Simulation summary

Within r²SCAN, LaRuRh intermetallic (Imma) is found to have a density of states within about 0.2 eV of the Fermi level of 0.710 states/eV per atom.

Within GGA-PBEsol, barium lanthanum iridium germanide (BaLaIr2Ge2) (P4mm) (remark: without LO-TO splitting) is found to have a highest zone-center phonon frequency of 228 cm⁻¹.

Y3SbAsSe (C2) was studied in optB88-vdW (remark: doubtful: it includes the strain energy of another functional's geometry), where its energy of mixing from Y3Sb2Se and Y3As2Se in the Immm structure equals 15.71 meV/atom.

Within BEEF-vdW, ordered RhSn1.5Si0.5 (Fmm2) is found to have a volume of 19.1 Å³ per atom.

cobalt silver telluride (CoAgTe4) (P2/m) (at 1.5 GPa) was studied in HISS (remark: without LO-TO splitting), where its highest zone-center phonon frequency equals 268 cm⁻¹.

Rh2Ni2Mg3In (Fmmm) (-1.5% biaxial strain in the (100) plane) was studied in r²SCAN+rVV10, where its volume equals 14.3 Å³ per atom.

ordered CeMnSi0.25Ge0.75 (I4mm) was studied in PET-OMat-S (machine-learned potential), where its volume equals 19.3 Å³ per atom.

Within MACE-MPA-0 (machine-learned potential), Y4NS3 (Cmmm) is found to have a volume of 19.7 Å³ per atom.

Within GW (G0W0@HSE06), cinnabar (mercury sulfide) (+0.75% uniaxial strain along [0001]) is found to have a calculated band gap of 2.64 eV. Measurements on unstrained HgS (P3221) find a band gap of 2.0 eV.

Within GGA-PBEsol, NbTi5C6 (P-3m1) (+3% uniaxial strain along [0001], other dimensions held) (remark: without LO-TO splitting) is found to have a highest zone-center phonon frequency of 699 cm⁻¹.

Heusler Fe2GaV (-2.25% biaxial strain in the (001) plane, other dimensions held) was studied in GGA-PBEsol, where its calculated band gap equals 0.00 eV.

AlSiP (P3m1) was studied in GW (G0W0@r²SCAN), where its calculated band gap equals 1.80 eV.

Ca2CuIn intermetallic (P4/mmm) was studied in r²SCAN, where its density of states within about 0.2 eV of the Fermi level equals 0.649 states/eV per atom, its Drude plasma energy (mean over directions) equals 5.486 eV, its Drude plasma energy (in the basal plane) equals 5.913 eV, its Drude plasma energy (along c) equals 4.513 eV, its resistivity times mean free path, ρλ (mean over directions) equals 12.21 10⁻¹⁶ Ω m² and its resistivity times mean free path, ρλ (in the basal plane) equals 11.64 10⁻¹⁶ Ω m².

Within r²SCAN, bismuth indate (Cm) is found to have a volume of 16.2 Å³ per atom. Experimentally, BiInO3 (Pna21) has a volume of 13.99 Å³/atom (diffraction).

Within GGA-PBEsol, cesium zinc antimonide (CsZnSb) (P63/mmc) (remark: without LO-TO splitting) is found to have a highest zone-center phonon frequency of 200 cm⁻¹.

barium lutetium oxide (Ba2Lu2O5) (P4/mmm) was studied in HSE06+BSE, where its refractive index at 589 nm with excitons equals 2.073.

Within GGA-PBEsol, ordered In0.5Ga0.5N (R-3m) (+1.6% biaxial strain in the (10-10) plane, other dimensions held) is found to have a calculated smallest direct gap of 0.445 eV. As measured, In0.5Ga0.5N (alloy, wurtzite, P63mc) has a band gap of 1.75 eV (film, 295 K, optical absorption).

Within Stillinger-Weber (force field), ordered Hg0.75Zn0.25Se (R3m) (+2% biaxial strain in the (11-20) plane, other dimensions held) (remark: without LO-TO splitting) is found to have a highest zone-center phonon frequency of 298 cm⁻¹.

ordered Pd3In1.5Ga0.5Tl (Cmmm) was studied in r²SCAN+SOC, where its density of states within about 0.4 eV of the Fermi level equals 0.334 states/eV per atom.

Within MACE-MPA-0 (machine-learned potential), magnesium lanthanum tin oxide (MgLa2SnO6) (R-3) (remark: without LO-TO splitting) is found to have a highest zone-center phonon frequency of 630 cm⁻¹. As measured, MgLa2SnO6 (P21/c) has a highest zone-centre phonon of 668.6 cm⁻¹ (powder, Raman).

Within AM05, strontium hexafluorozirconate (Fm-3m) is found to have a calculated band gap of 7.07 eV.

Within HSE, Sr3Mg3N2Sb2 (Fmmm) is found to have a formation energy of -0.77 eV per atom.

Ga4PNSb2 (Amm2) was studied in r²SCAN, where its density of states within about 0.2 eV of the Fermi level equals 0.271 states/eV per atom.

Within PET-OMAD-S (machine-learned potential), AgAlSiSe4 (I-4) (+2% uniaxial strain along [001]) is found to have a volume of 23.8 Å³ per atom.